Computed values

When the (311) facet of L12 AuCu3 (Pm-3m) (4.5 Å film) is calculated with vdW-DF3-opt2, the vacuum work function is 5.0 eV.
We ran DFT-LDA on a (0001) film of CrCo3 (about 8 Å thick) (remark: doubtful) and found that its net spin moment is 0.3 μB per atom.
We ran r2SCAN meta-GGA on a substitutional vanadium impurity at the Sn site in a sheet of TiSn2S6 (12.5% V) and found that its thickness between the outermost atoms is 2.881 Å, its doped-site bond distance d_avg, averaged over the 6 nearest neighbours is 2.411 Å and its change in the in-plane area per atom is -1.466 %.
When In3Al2P5 (Cm) is calculated with r2SCAN meta-GGA, the formation energy from the elements is -0.5 eV/atom.
When a neutral Ti-site vacancy (V_{Ti}) in TiIr2Cu (P4/mmm) (32-atom cell) is calculated with r2SCAN+SOC, the density of electronic states g(E) within roughly 0.4 eV on either side of the Fermi level is 0.805 states/eV per atom.
When Nb6SeS3 (Amm2) is calculated with r2SCAN+D3(BJ), the formation energy from the elements is -0.9 eV/atom.
When the (111) facet of RhNi3 (Pm-3m) (4.1 Å film) is calculated with HSEsol (remark: doubtful: it includes the strain energy of another functional's geometry), the surface energy is 1.9 J/m^2.
We ran HISS on a neutral Ga-site vacancy (V_{Ga}) (site 1 of 2) in MnGa2S3Te (P1) (35-atom cell) and found that its calculated largest gap near EF is 1.357 eV, its calculated highest occupied to lowest unoccupied eigenvalue gap is 0.524 eV, its total spin magnetic moment of the cell is 24 μ_B and its largest atomic spin magnetic moment is 4.526 μ_B.
When the (11-20) facet of Mg2CdHgSe4 (P3m1) (8.6 Å film) is calculated with HSEsol, the calculated smallest valence-to-conduction band gap at the same k-point is 2.376 eV.
When a neutral In vacancy (site 6 of 6) in ZnIn6GeN8 (Pm) (32-atom cell, from the pure elements) is calculated with PET-OMat-S+D3(BJ) (machine-learned potential), the E_form is 6.1 eV.
We ran r2SCAN meta-GGA on BaSrAu2P2 (I-4m2) and found that its volume per atom is 25 Å3/atom.
When a neutral O-site vacancy (V_{O}) (site 2 of 3) in beta-Ni2P2O7 (33-atom cell) is calculated with r2SCAN+rVV10 (remark: not the ground state), the total spin magnetic moment of the cell is 12 μ_B and the largest atomic spin magnetic moment is 1.737 μ_B.
When the (11-20) facet of CsAcS2 (R3m) (8.8 Å film) is calculated with HISS+SOC, the ionization energy is 4.9 eV.
When kesterite Cu2ZnGeS4 is calculated with r2SCAN meta-GGA, the median of the energy distribution of optical transitions is 5.123 eV.
When La substituting for Th (4-fold site) in Th3N4 (R-3m) (1 in 21) is calculated with r2SCAN meta-GGA, the lattice parameter a is 3.869 Å, the c-axis lattice parameter is 27.56 Å, the doped-site bond distance d_avg, averaged over the 4 nearest neighbours is 2.423 Å and the change in average atomic volume is 0.104 %.
When a neutral S-site vacancy (V_{S}) (site 2 of 3) in Y6BS5 (C2/m) (36-atom cell, from the pure elements) is calculated with SevenNet-0 (machine-learned potential), the E_form is 4.6 eV.
We ran HSE06 hybrid DFT on a substitutional Co impurity at the Mg site (Co_{Mg}) (site 2 of 2) in β-MgMoO4 (C2/m) (1 in 8) and found that its calculated largest gap near EF is 4.289 eV, its calculated highest occupied to lowest unoccupied eigenvalue gap is 4.289 eV, its total spin magnetic moment of the cell is 3 μ_B and its largest atomic spin magnetic moment is 2.702 μ_B. In experiments on undoped MgMoO4 (C2/m), the band gap is 4.97 eV (single crystal, optical absorption edge).
We ran vdW-DF-cx on the (110) surface of PdNiCu (I4mm) (5.6 Å film) (remark: doubtful: it includes the strain energy of another functional's geometry) and found that its surface energy is 2.4 J/m^2.
We ran rVV10 on a substitutional Ge impurity at the Sn site (Ge_{Sn}) (site 2 of 2) in Ti2Sn3Se10 (P-1) (1 in 6) and found that its density of electronic states g(E) within roughly 0.4 eV on either side of the Fermi level is 0.447 states/eV per atom.
When Ta substituting for Nb (site 3 of 7) in Ti3Nb13 (Amm2) (1 in 26) is calculated with r2SCAN meta-GGA, the substitution energy is 0.0 eV.
When a substitutional Bi impurity at the Si site (Bi_{Si}) in Co2HfSi2 (I4/mmm) (1 in 10) is calculated with r2SCAN+SOC (remark: doubtful: it includes the strain energy of another functional's geometry), the substitution energy is 4.3 eV.
When a substitutional Mn impurity at the Ag site (Mn_{Ag}) in Ag2HgSnSe2Te2 (C2) (1 in 8) is calculated with DFT (PBEsol), the substitution energy is 0.2 eV.
We ran HSE06 hybrid DFT on the (10-10) surface of YbCuBi (P63mc) (4.0 Å film) (remark: doubtful: it includes the strain energy of another functional's geometry) and found that its surface energy is 0.7 J/m^2.
We ran DFT-LDA on InGaAl3As3Sb2 (C222) and found that its calculated E_gap is 0.6 eV.
We ran r2SCAN meta-GGA on the (100) facet of BaAu2BiSb (P4/nmm) (7.4 Å film) and found that its surface energy is 0.5 J/m^2.
When Zr3PtN (Cmcm) is calculated with PET-OMAD-S (machine-learned potential), the polycrystalline shear modulus in the Voigt-Reuss-Hill approximation is 68.06 GPa, the VRH-averaged elastic modulus E is 179.1 GPa, the Hill-averaged Poisson ratio is 0.316, the polycrystalline longitudinal sound velocity is 5.125 km s⁻¹, the transverse sound velocity vt of the polycrystalline aggregate is 2.660 km s⁻¹ and the elastic-constant Debye temperature TD is 347.0 K.
When the (100) facet of Zn5Se2Te3 (Imm2) (8.3 Å film) is calculated with rMS-RPBEl (remark: doubtful: it includes the strain energy of another functional's geometry), the surface energy is 0.2 J/m^2.
When an isolated sheet of WSTe (R3m) (4 layers) is calculated with DFT-LDA (remark: doubtful), the vacuum work function is 3.4 eV.
We ran DFT-LDA on the (001) facet of HfNbAg (P4/nmm) (9.6 Å film) and found that its vacuum work function is 4.2 eV.
When BaCu2P2 (P4/nmm) is calculated with DFT (PBEsol), the bulk modulus B0 is 89 GPa.
When a neutral Si interstitial (Si_{i}) in SrCaZn2Si2 (P-3m1) (24-atom cell, from the pure elements) is calculated with r2SCAN meta-GGA, the E_form is 2.3 eV.
We ran HSE06+D3(BJ) on an isolated sheet of HfPt4S2Se8 (Cm) (2 layers) and found that its calculated E_gap is 1.1 eV.